CdTe, (001)-plane biaxial strain: +2.4% by MACE-MPA-0 (machine-learned potential) -> energy difference ΔE with respect to the unstrained lattice 3.940 meV per atom, avg. in-plane stress (+ = tension) 0.715 GPa
zinc-blende CdSe (space group F4̄3m), (001)-plane biaxial strain: +0.8% by HSE06@PBE -> calculated minimum direct band gap 1.322 eV [observed: unstrained CdSe (zincblende, F-43m): band gap = 1.7 eV (300 K)]
half-Heusler SnNiTi (space group F4̄3m) by LAK -> effective mass of electrons 0.81 m_e [observed: electron mass = 1.9 m_e (half-Heusler, polycrystal, 1.3e+19 carriers per cm³, 298 K, density-of-states, derived from Seebeck coefficient and carrier density, minor Ti6Sn5 and Sn phases, Seebeck and Hall)]
Li2O (space group Fm-3m), -1.2% biaxial strain in the (111) plane by DFT (PBEsol) -> lattice parameter a 4.559 angstrom, density 2.095 g/cc, mean nearest-neighbor separation 1.966 angstrom, minimum distance from O to its nearest neighbors 1.966 angstrom, longest O bond length in the first coordination shell 1.997 angstrom, out-of-plane strain normal to (111) 0.658 % [observed: unstrained Li2O (CaF2 type, Fm-3m): density = 2.013 g/cm³; unstrained Li2O (antifluorite, Fm-3m): a = 4.619 Å]
TiHfCN (space group P3m1) by DFT (PBEsol) -> volume per atom 11 Å^3/atom
B2 MgLa (space group Pm-3m) by DFT (PBEsol) -> DOS near EF (about ±0.2 eV) 0.989 states/eV per atom, mean carrier speed at the Fermi energy 3.722 10⁵ m/s, modulus of rigidity (Hill average) 20.85 GPa, Hill-averaged Young's modulus 52.58 GPa, single-crystal elastic constant C11 47.36 GPa, single-crystal elastic constant C12 31.32 GPa
hexagonal SnKP (space group P6₃/mmc), at the lattice parameters of KZnP by PBEsol+D3 -> calculated bandgap energy 0.0 eV
hexagonal ordered Ta₀.₅Nb₀.₅N (space group P6̄m2) by PET-OMat-S (machine-learned potential) -> modulus of rigidity (Hill average) 218.0 GPa, Hill-averaged Young's modulus 536.5 GPa, single-crystal elastic constant C11 615.7 GPa, single-crystal elastic constant C12 192.0 GPa, single-crystal elastic constant C13 151.7 GPa, single-crystal elastic constant C33 770.8 GPa
hexagonal W₂TaN₃ (space group P6̄2m) by r2SCAN meta-GGA -> volume per atom 10 Å^3/atom
tetragonal HfSiC₂ (space group P4̄m2), -3% strain along [100], no Poisson relaxation by DFT (PBEsol) -> mean nearest-neighbor separation 1.963 angstrom, minimum distance from C to its nearest neighbors 1.902 angstrom, longest C bond length in the first coordination shell 2.123 angstrom
tetragonal PdO (space group P4₂/mmc) by DFT (PBE) -> modulus of rigidity (Hill average) 35.18 GPa, Hill-averaged Young's modulus 98.23 GPa, single-crystal elastic constant C11 211.9 GPa, single-crystal elastic constant C12 91.25 GPa, single-crystal elastic constant C13 141.6 GPa, single-crystal elastic constant C33 305.4 GPa
rhombohedral PtLi₈O₆ (space group R3̄) by GLLB-SC -> calculated bandgap energy 3.7 eV
rock-salt SrS (space group Fm-3m) by GW (G0W0@PBE) -> calculated bandgap energy 3.8 eV [observed: band gap = 4.1 eV]
tetragonal ordered Ge₀.₇₅Si₀.₂₅ (space group P4̄m2) by PET-OMAD-S (machine-learned potential) -> modulus of rigidity (Hill average) 42.72 GPa, Hill-averaged Young's modulus 106.5 GPa, single-crystal elastic constant C11 134.6 GPa, single-crystal elastic constant C12 26.77 GPa, single-crystal elastic constant C13 49.32 GPa, single-crystal elastic constant C33 110.4 GPa
zinc-blende GaP (space group F-43m), -0.75% biaxial strain in the (001) plane by PBE+rVV10L -> effective mass of electrons 0.32 m_e [observed: unstrained GaP (F-43m): electron mass = 0.34 m_e (minimum on [100] axis, liquid-helium temperature)]
BAlNP (space group Pmm2) by rSCAN -> volume per atom 11 Å^3/atom
rhombohedral Ca₂N (space group R3̄m), (0001)-plane biaxial strain: +1.5% by revPBE -> DOS near EF (about ±0.2 eV) 0.296 states/eV per atom, mean carrier speed at the Fermi energy 4.786 10⁵ m/s, direction-averaged Drude plasma frequency 2.709 eV, bare in-plane plasma frequency ωp,ab 3.259 eV, intraband plasma frequency ωp (E ∥ c) 0.879 eV, orientation-averaged ρλ product 32.73 10⁻¹⁶ Ω m² [observed: unstrained Ca2N (R-3m): plasma energy = 2.78 eV (Drude-Lorentz fit to reflectivity)]
Mg2TiO4 (space group Fd-3m), on the lattice of Mg2SiO4 by mBJ -> hole eff. mass (directional harmonic avg.) 2.250 m_e
B3 BeS by DFT (PBEsol) -> highest Γ-point phonon frequency of the simulation cell 661.5 1/cm
trigonal SnPb₂S₃ (space group P3̄m1) by DFT (PBEsol) -> volume per atom 25 Å^3/atom
orthorhombic Al₂Sr₃Si₂ (space group Immm) by MACE-MPA-0 (machine-learned potential) -> volume per atom 28 Å^3/atom [observed: volume = 26.64 Å³/atom (diffraction)]
B3 ZnO, (001)-plane biaxial strain: +0.75% by GW (G0W0@PBE) -> calculated bandgap energy 1.8 eV [observed: unstrained ZnO (zinc blende, F-43m): band gap = 3.27 eV]
rutile SnO₂, pressure: 8 GPa by DFT (PBEsol) -> volume per atom 12 Å^3/atom [observed: SnO2 (P42/mnm) at ambient pressure: volume = 11.97 Å³/atom (diffraction)]
alpha-Zr (space group P63/mmc), at 2 GPa by optB86b-vdW -> DOS near EF (about ±0.2 eV) 1.014 states/eV per atom, mean carrier speed at the Fermi energy 3.373 10⁵ m/s
hexagonal ZnKAs (space group P6₃/mmc), +1.5% uniaxial deformation along [0001] by DFT (PBEsol) -> energy difference ΔE with respect to the unstrained lattice 0.609 meV per atom, stress along the uniaxial loading direction (positive for tension) 0.597 GPa
rock-salt CsCl (space group Fm-3m) by revTPSS -> bulk modulus 12 GPa [observed: CsCl (Pm-3m): bulk modulus = 17.1 GPa (isothermal, static compression)]
tetragonal TaYO₄ (space group I4₁/amd) by DFT (PBEsol) -> hole eff. mass (directional harmonic avg.) 4.849 m_e, modulus of rigidity (Hill average) 42.55 GPa, Hill-averaged Young's modulus 115.7 GPa, single-crystal elastic constant C11 242.2 GPa, single-crystal elastic constant C12 73.19 GPa [observed: TaYO4 (P2/c): Young's modulus = 182 GPa (film, nanoindentation)]
T2-Al₂MgC₂ (space group P3̄m1), +2% uniaxial deformation along [112̄0] by DFT (PBEsol) -> lattice parameter a 3.374 angstrom, unit-cell edge length c 5.760 angstrom, density 2.953 g/cc, mean nearest-neighbor separation 2.093 angstrom, minimum distance from Mg to its nearest neighbors 2.440 angstrom, longest Mg bond length in the first coordination shell 2.819 angstrom [observed: unstrained Al2MgC2 (P-3m1): a = 3.377, c = 5.817 Å (298 K, diffraction)]
trigonal GaSrGeH (space group P3m1), (0001)-plane biaxial strain: +1% by DFT (PBEsol) -> out-of-plane strain normal to (0001) -0.657 %
w-BN (space group P63mc), -1.2% biaxial strain in the (10-10) plane by DFT (PBE) -> volume per atom 6 Å^3/atom [observed: unstrained BN (F-43m): volume = 5.91 Å³/atom (diffraction)]
AlB2-type LuB₂ by PET-OMAD-S (machine-learned potential) -> minimum optical phonon frequency ω_min at the Γ point (imaginary modes negative) 236.8 1/cm
ZnTe, (001)-plane biaxial strain: +1% by GW (G0W0@PBEsol) -> calculated bandgap energy 2.1 eV [observed: unstrained ZnTe (F-43m): band gap = 2.26 eV (bulk)]